DFT results

tantalum iron boride (TaFe2B2) [I4/mmm]
functional: r2SCAN+rVV10, with faces that a learned potential relaxed and DFT didn't
formation energy of a 5 nm particle, from slabs that a learned potential relaxed and DFT didn't: -0.213 eV per atom

α-strontium aluminate
functional: DFT (r2SCAN)
electronic permittivity by r2SCAN: 2.75

Heusler Co2MnSi
functional: DFT (r2SCAN)
formation energy: -0.49 eV/atom
observed: formation enthalpy -0.439 eV per atom (at 298 K, by direct synthesis calorimetry)

Cs16ClF15 [Fm-3m], (100) surface
functional: DFT (r2SCAN)
remark: perhaps lowered by a distortion
surface energy: 0.19 J/m2

calcium cadmium germanide (CaCdGe) [P-62m]
functional: DFT (r2SCAN)
magnetic moment: 0.00 μB/atom

half-Heusler yttrium palladium bismuthide
functional: DFT (r2SCAN)
density: 8.99 g/cm³
energy above competing phases: -144 meV/atom
cohesive energy: 4.55 eV/atom

Sc2SiP [Cmcm], (010) surface
functional: r2SCAN+rVV10
surface energy: 1.17 J/m2

K3BiO4 [P2/c]
functional: DFT (r2SCAN)
magnetic moment: 0.00 μB/atom

neodymium indium telluride (Nd2InTe) [R-3m], (10-14) surface
functional: r2SCAN+rVV10
surface energy: 0.80 J/m2

gamma-Nb4N3, (110) surface
functional: DFT (PBEsol)
work function: 3.38 eV

lead indium iodide (Pb2InI5) [I4/mcm]
functional: r2SCAN+rVV10
shear modulus: 10 GPa
Young's modulus: 26 GPa

ruthenium germanide (Ru2Ge) [Pnma], (010) surface
functional: DFT (r2SCAN)
work function: 4.75 eV